DFT results

Within DFT-r2SCAN, dilead trioxide (Pb2O3) (P21/c, no. 14) is found to have an averaged Pb self-IFC of 203 N/m and an averaged O self-IFC of 129 N/m.
Within DFT-r2SCAN, Ba4O26Ti11 (P1, no. 1) (remark: signs depend on the cell's orientation) is found to have a piezoelectric constant d11 of 1.3 pC/N, a piezoelectric constant d12 of 0.9 pC/N, a piezoelectric constant d13 of -0.2 pC/N, a piezoelectric constant d14 of -1.1 pC/N, a piezoelectric constant d15 of -1.6 pC/N and a piezoelectric constant d16 of -10.7 pC/N.
Al3Ge3ILi4O12 (P-43n, no. 218) was studied in DFT-r2SCAN (remark: signs depend on the cell's orientation), where its SHG coefficient d14 equals 0.78 pm/V.
AuSbTe (C2/c, no. 15) (temp. 300 K) was studied in r2SCAN+rVV10, where its median group speed of heat-carrying modes in the direction of poorest heat conduction equals 0.83 km s⁻¹ and its median phonon scattering time for heat-carrying modes in the direction of poorest heat conduction equals 22 ps.
Electrons in K2Zr(BO3)2 (R-3m) was studied in r2SCAN + SOC, where its Seebeck coefficient S at T = 600 K and doping concentration 1e+18 cm⁻³ equals -607 μV/K, its Seebeck coefficient S at T = 600 K and doping concentration 1e+19 cm⁻³ equals -409 μV/K, its Seebeck coefficient S at T = 600 K and doping concentration 1e+20 cm⁻³ equals -219 μV/K and its Seebeck coefficient S at T = 600 K and doping concentration 1e+21 cm⁻³ equals -75 μV/K.
BaSn(BO3)2 (R-3) was studied in DFT-r2SCAN, where its root-mean-square displacement of Ba along one axis at 0 K equals 0.039 Å, its root-mean-square displacement of Sn along one axis at 0 K equals 0.032 Å, its root-mean-square displacement of B along one axis at 0 K equals 0.053 Å and its root-mean-square displacement of O along one axis at 0 K equals 0.060 Å.
CaLaMnSnO6 (P1) was studied in r2SCAN+U and HSE06, where its high-frequency relative permittivity equals 4.40, its ε_ion equals 15.4, its optical refractive index equals 2.10, its optical anisotropy Δn equals 0.086, its sub-gap reflectivity R equals 0.125 and its electronic dipole polarizability equals 15.8 Å³ per formula unit.
Within DFT-r2SCAN, BaSm2PtO5 (P4/mbm) (at 600 K) is found to have a 50% thermal conductivity accumulation frequency at 100 nm grain size of 75 cm^-1 and a 90% thermal conductivity accumulation frequency at 100 nm grain size of 408 cm^-1.
Within DFT-r2SCAN, BLaS3 (Pna21, no. 33) is found to have a calculated E_g (direct) of 2.80 eV. In the lab, BLaS3 (Pna21) shows a band gap of 2.9 eV (powder, diffuse reflectance).
Within DFT-r2SCAN, BaF6Mg2 (P4/mmm, no. 123) is found to have a root-mean-square displacement of Ba along one axis at 298 K of 0.084 Å, a root-mean-square displacement of Mg along one axis at 298 K of 0.088 Å and a root-mean-square displacement of F along one axis at 298 K of 0.111 Å.
Within r2SCAN+U, CaO7P2V (P-1, no. 2) (temp. 600 K) is found to have a κ_L ∥ a (within one 100 nm grain) of 1.6 W/m-K, a b-axis lattice thermal conductivity of a single 100 nm grain of 2.0 W/m-K and a c-axis lattice thermal conductivity of a single 100 nm grain of 1.7 W/m-K.
As2CdK4 (R-3m, no. 166) was studied in HSE06 + SOC, where its ratio of a-axis electrical conductivity to relaxation time at 900 K without doping equals 0.0053 ×10¹⁸ per Ω m s and its undoped electrical conductivity over relaxation time along the c axis at 900 K equals 0.0065 ×10¹⁸ per Ω m s.
AsPtY (P63/mmc, no. 194) was studied in DFT-r2SCAN, where its α_V/3 at 1000 K equals 11.5 ×10⁻⁶ K⁻¹.
CoMnCr4S8 (F-43m) (at 300 K) was studied in DFT-r2SCAN, where its 50% thermal conductivity accumulation frequency equals 64 cm^-1 and its 90% thermal conductivity accumulation frequency equals 142 cm^-1.
Cu2CdSiS4 (Pmn21) (at 600 K) was studied in DFT-r2SCAN, where its lattice heat conductivity equals 1.8 W/m-K, its lattice thermal conductivity κ_pure of isotopically pure material equals 1.8 W/m-K, its lattice thermal conductivity of a polycrystal with 100 nm grains equals 1.1 W/m-K, its phonon thermal diffusivity equals 0.86 mm²/s, its C_V/V equals 2.10 MJ/(m³ K) and its heat-capacity-weighted anharmonic linewidth (% of frequency) equals 6.8.
Cr2Ta (Fd-3m, no. 227) (temp. 600 K) was studied in DFT-r2SCAN (remark: metallic, and in good metals electrons carry most of the heat; by r2SCAN, their part is 19 W/(m K) at 300 K; the lattice part leaves out scattering by electrons, so may be too high), where its lattice heat conductivity equals 18 W/m-K, its lattice thermal conductivity κ_pure of isotopically pure material equals 18 W/m-K, its lattice thermal conductivity of a polycrystal with 100 nm grains equals 9.9 W/m-K, its phonon thermal diffusivity equals 5.9 mm²/s, its C_V/V equals 2.96 MJ/(m³ K) and its heat-capacity-weighted anharmonic linewidth (% of frequency) equals 0.54.